Calculated properties

LDA predicts that B2 ScAg [Pm-3m] has a cell volume per atom of 18.6 Å³/atom. Experimentally, it has a volume of 19.86 Å³/atom (diffraction).

PBEsol predicts that face-centered cubic Au has a cell volume per atom of 17.0 Å³/atom. When it is measured, the volume is 16.96 Å³/atom (diffraction).

MACE-MPA-0 (machine-learned potential) gives cubic Tl3TaO4 [I-43m] a cell volume per atom of 22.1 Å³/atom.

PET-MAD-S 1.6 (machine-learned potential) predicts that cubic Mg3ZnS4 [P-43m] has a cell volume per atom of 21.9 Å³/atom.

PET-OMAD-S (machine-learned potential) gives CsCl-type HfOs a cell volume per atom of 16.8 Å³/atom. Measurements on it find a volume of 16.99 Å³/atom (diffraction).

r2SCAN predicts that cubic WRu2Al [Fm-3m] has a cell volume per atom of 14.1 Å³/atom.

GFN1-xTB (tight binding) predicts that tetragonal ZrS [P4/nmm] has a cell volume per atom of 20.1 Å³/atom. As measured, it has a volume of 19.88 Å³/atom (diffraction).

LDA predicts that fluorite-type LaH2 (ε_biax = +3% in the (001) plane) has a cell volume per atom of 14.6 Å³/atom. When unstrained LaH2 (Fm-3m) is measured, the volume is 15.17 Å³/atom (diffraction).

PET-OMAD-S (machine-learned potential) predicts that bcc W (ε_biax = -2% in the (001) plane) has a cell volume per atom of 15.4 Å³/atom. In the lab, unstrained W (Im-3m) shows a volume of 15.85 Å³/atom (diffraction).

r2SCAN predicts that B2 ZrRu (ε_biax = +3% in the (001) plane) has a cell volume per atom of 18.1 Å³/atom. In the lab, unstrained ZrRu (Pm-3m) shows a volume of 17.21 Å³/atom (diffraction).

PET-OMat-S (machine-learned potential) predicts that rhombohedral Ca2PI [R-3m] has a cell volume per atom of 30.0 Å³/atom. Experimentally, Ca2PI (R-3m) has a volume of 29.75 Å³/atom (diffraction).

PET-OMat-S (machine-learned potential) gives half-Heusler LuNiBi [F-43m] a cell volume per atom of 21.8 Å³/atom.

r2SCAN gives tetragonal Pb2SnSSe2 [I4mm] a cell volume per atom of 28.1 Å³/atom.

PBE predicts that beta-PdCu has a cell volume per atom of 13.7 Å³/atom. In experiments on PdCu (Pm-3m), the volume is 13.34 Å³/atom (diffraction).

PBEsol predicts that CuPt-type InGaP2 has a cell volume per atom of 22.7 Å³/atom.

LDA gives zinc-blende ZnTe a cell volume per atom of 27.0 Å³/atom. When it is measured, the volume is 28.22 Å³/atom (diffraction).

GFN1-xTB (tight binding) predicts that tetragonal Al2PAs [P-4m2] (ε_biax = +2% in the (001) plane) has a cell volume per atom of 21.8 Å³/atom.

PET-MAD-S 1.6+D3(BJ) (machine-learned potential) predicts that cubic AlAs has a cell volume per atom of 22.6 Å³/atom. As measured, it has a volume of 22.67 Å³/atom (diffraction).

PET-OMAD-S+D3(BJ) (machine-learned potential) gives tetragonal CsAuCl3 perovskite a cell volume per atom of 26.9 Å³/atom. Experiment gives it a volume of 30.49 Å³/atom (diffraction).

PBEsol predicts that β-PbO2 has a cell volume per atom of 14.1 Å³/atom. Measurements on it find a volume of 13.87 Å³/atom (diffraction).

EAM (force field) gives purple plague (AuAl2) (at 10 GPa) a cell volume per atom of 17.6 Å³/atom. Measurements on AuAl2 (Fm-3m) at ambient pressure find a volume of 18.00 Å³/atom (diffraction).

PBE gives rock-salt LaSe [Fm-3m] (+0.5% biaxial strain in the (001) plane) a cell volume per atom of 28.7 Å³/atom. Experimentally, unstrained LaSe (Fm-3m) has a volume of 27.65 Å³/atom (diffraction).

PET-MAD-S 1.6 (machine-learned potential) gives trigonal TiSiC2 [P3m1] a cell volume per atom of 11.7 Å³/atom.

PBEsol gives monoclinic Na2LiCo3O6 [C2/m] a cell volume per atom of 8.9 Å³/atom.